BaEu2PtO5 (P-4b2): theory against experiment

### Volume
| source | value | notes |
|---|---|---|
| measured | 14.51 Å³/atom | diffraction |
| DFT-r2SCAN | 14.72 Å³/atom | calculated |